## hcp Cd, at 6 GPa
DFT-LDA results
remark: without LO-TO splitting
highest optical phonon frequency at Γ: 140 1/cm

## Al3InP4 [P-43m], on the lattice of Al3InAs4
GGA-PBE results
remark: without LO-TO splitting
highest optical phonon frequency at Γ: 355 1/cm

## KIn2CP [P4mm]
MACE-MPA-0 (machine-learned potential) results
remark: without LO-TO splitting
highest optical phonon frequency at Γ: 280 1/cm

## hcp Y [P63/mmc]
GGA-PBEsol results
remark: without LO-TO splitting
highest optical phonon frequency at Γ: 154 1/cm

## gray antimony (Sb), -1% biaxial strain in the (0001) plane
GGA-PBEsol results
remark: without LO-TO splitting
highest optical phonon frequency at Γ: 138 1/cm
lab value: unstrained Sb (rhombohedral beta-phase (grey arsenic type), R-3m): highest zone-centre phonon = 149.2 cm⁻¹ (Raman spectroscopy)

## ordered W0.5Mo0.5Se2, 2D sheet, +2.25% uniaxial strain in its plane, at right angles to a shortest lattice vector, other dimensions held
GGA-PBE results
remark: without LO-TO splitting
highest optical phonon frequency at Γ: 329 1/cm

## SnO2 [P42/mnm], on the lattice of PbO2
PET-MAD-S 1.6 (machine-learned potential) results
remark: without LO-TO splitting
highest optical phonon frequency at Γ: 585 1/cm
lab value: unstrained SnO2 (rutile, P42/mnm): highest zone-centre phonon = 782 cm⁻¹ (single crystal, B2g, Raman active)

## MoS2, sheet, +3% uniaxial strain along a shortest lattice vector
PW91 results
remark: without LO-TO splitting
highest optical phonon frequency at Γ: 451 1/cm

## AgBiCl4 [C2/m]
PET-MAD-S 1.6+D3(BJ) (machine-learned potential) results
remark: without LO-TO splitting
highest optical phonon frequency at Γ: 245 1/cm

## MnZnTe2 [P-3m1]
PET-OMat-S (machine-learned potential) results
remark: not the ground state; without LO-TO splitting
highest optical phonon frequency at Γ: 154 1/cm

## TaW7 [Cmmm]
EAM (force field) results
remark: without LO-TO splitting
highest optical phonon frequency at Γ: 233 1/cm

## Ca3Hg2 [P4/mbm]
AM05 results
remark: without LO-TO splitting
highest optical phonon frequency at Γ: 191 1/cm

## MgSnN2 [P3m1]
rev-vdW-DF2 results
remark: without LO-TO splitting
highest optical phonon frequency at Γ: 642 1/cm

## fluoroperovskite CsCaF3
PET-OMat-S (machine-learned potential) results
remark: without LO-TO splitting
highest optical phonon frequency at Γ: 333 1/cm

## SbGaAl2N4 [P3m1]
PET-OMat-S (machine-learned potential) results
remark: without LO-TO splitting
highest optical phonon frequency at Γ: 716 1/cm

## Heusler AuCuZn2 [Fm-3m]
PET-MAD-S 1.6 (machine-learned potential) results
remark: without LO-TO splitting
highest optical phonon frequency at Γ: 166 1/cm

## ordered Ge0.125Si0.875 [Pmm2], +1.5% shear strain between [100] and [010]
r²SCAN results
remark: without LO-TO splitting
highest optical phonon frequency at Γ: 510 1/cm

## La4TiCAs4 [P-6m2]
PET-OMat-S (machine-learned potential) results
remark: without LO-TO splitting
highest optical phonon frequency at Γ: 416 1/cm

## B2 NiMn [Pm-3m]
GGA-PBEsol results
remark: without LO-TO splitting
highest optical phonon frequency at Γ: 257 1/cm

## TaSi4C5 [R3m]
GFN1-xTB (tight binding) results
remark: without LO-TO splitting
highest optical phonon frequency at Γ: 809 1/cm

## Fe5Mn3 [Im-3m]
MACE-MPA-0 (machine-learned potential) results
remark: without LO-TO splitting
highest optical phonon frequency at Γ: 217 1/cm

## Al2AsBi [P3m1]
GGA-PBE results
remark: without LO-TO splitting
highest optical phonon frequency at Γ: 339 1/cm

## Sc2GaN3 [I4/mmm]
DFT-LDA results
remark: without LO-TO splitting
highest optical phonon frequency at Γ: 665 1/cm

## Ta2VSi6 [C222]
PET-OMat-S (machine-learned potential) results
remark: without LO-TO splitting
highest optical phonon frequency at Γ: 420 1/cm

## TiC [Fm-3m], on the lattice of VC
GGA-PBE results
remark: without LO-TO splitting
highest optical phonon frequency at Γ: 642 1/cm

## ordered AlAs0.75Sb0.25 [R3m], -1% biaxial strain in the (0001) plane
GFN1-xTB (tight binding) results
remark: without LO-TO splitting
highest optical phonon frequency at Γ: 411 1/cm

## fluorite MgF2 [Fm-3m]
GGA-PBE results
remark: without LO-TO splitting
highest optical phonon frequency at Γ: 382 1/cm
lab value: MgF2 (P42/mnm): highest zone-centre phonon = 515 cm⁻¹ (polarized Raman scattering at room temperature)

## GaBAs2 [R3m]
MACE-MPA-0 (machine-learned potential) results
remark: without LO-TO splitting
highest optical phonon frequency at Γ: 383 1/cm

## YSc2N3 [Immm]
PET-OMAD-S (machine-learned potential) results
remark: without LO-TO splitting
highest optical phonon frequency at Γ: 552 1/cm

## TaHf2NbGe4 [Pmmm]
PET-OMat-S (machine-learned potential) results
remark: without LO-TO splitting
highest optical phonon frequency at Γ: 251 1/cm

## double perovskite Ba2YNbO6, +0.75% uniaxial strain along [111]
GGA-PBE results
remark: without LO-TO splitting
highest optical phonon frequency at Γ: 772 1/cm
lab value: unstrained Ba2YNbO6 (Fm-3m): highest zone-centre phonon = 806 cm⁻¹ (powder, Raman)

## CdCl2, sheet, +0.8% biaxial strain in its plane
SevenNet-0 (machine-learned potential) results
remark: without LO-TO splitting
highest optical phonon frequency at Γ: 193 1/cm